Simulation summary

Crystal; Space group; Case; Functional; Remark; Result; experimental value
wolframite-type ScNbO4; -; uniaxial strain ∥ [001]: +1%; MACE-MPA-0+D3(BJ) (machine-learned potential); -; volume 11.9 Å³ per atom; -
Ca3BeN2O; P4/mmm; -; DFT (PBEsol); -; "lowest optical phonon at the zone centre (negative if imaginary) 126.0 cm⁻¹; mean electronic relative permittivity 5.146; long-wavelength refractive index (mean over directions) 2.269"; -
Fr3Cs3H2F4; No. 12; -; r2SCAN+D3(BJ)-ATM; doubtful: it includes the strain energy of another functional's geometry; formation energy -1.98 eV per atom; -
Pd2Ge; No. 139; -; DFT-LDA; -; formation energy -0.47 eV per atom; -
rock salt CdS; No. 225; uniaxial strain ∥ [111]: +0.5%; DFT (PBEsol); -; "energy relative to the unstrained cell 0.133 meV/atom; uniaxial stress, positive in tension 0.452 GPa"; -
Hf2N2S; P-3m1; +0.75% uniaxial strain along [0001]; PET-MAD-S 1.6 (machine-learned potential); -; volume 14.2 Å³ per atom; -
AlBiO3; No. 12; +1% biaxial strain parallel to (001); DFT-LDA; -; "energy relative to the unstrained cell 1.218 meV/atom; mean in-plane stress, positive in tension 1.631 GPa"; -
chalcopyrite ZnSnSb2; -; +3.6% (001) biaxial strain, out-of-plane dimension fixed; DFT (PBEsol); -; calculated band gap 0.00 eV; unstrained ZnSnSb2 (I-42d): band gap 0.4 eV
IrPdMg2; No. 225; -; vdW-DF2; -; volume 16.5 Å³ per atom; -
hexagonal diamond (C); -; 2H diamond input geometry; r2SCAN+rVV10; -; "density 3.525 g/cm³; mean distance to the nearest neighbour 1.537 Å; lattice constant a 2.504 Å; lattice constant c 4.170 Å; shortest distance from C to another atom 1.537 Å"; "a = 2.518, c = 4.178 Å (polycrystal, XRD); C (phase not stated): density 3.52 g/cm³ (denser of two forms listed)"
SrC6; No. 166; -; HSEsol; -; volume 11.1 Å³ per atom; -
SnSTe; No. 164; -; r2SCAN+rVV10; -; volume 27.6 Å³ per atom; -
Mg2HfZrRh4; P4/mmm; -; SCAN+rVV10; -; density of states within about 0.2 eV of the Fermi level 0.215 states/eV per atom; -
Mg2Al2Se5; No. 164; -; HSEsol; -; calculated smallest direct gap 2.133 eV; -
Cs2KInBr2Cl2; No. 10; -; DFT (PBEsol); -; "mean electronic relative permittivity 3.090; long-wavelength refractive index (mean over directions) 1.758"; -
Ba2Sn3PbO6; No. 1; -; DFT-LDA; doubtful: it includes the strain energy of another functional's geometry; energy of mixing from BaSn2O3 and BaPb2O3 in the C2/c structure -2.994 meV/atom; -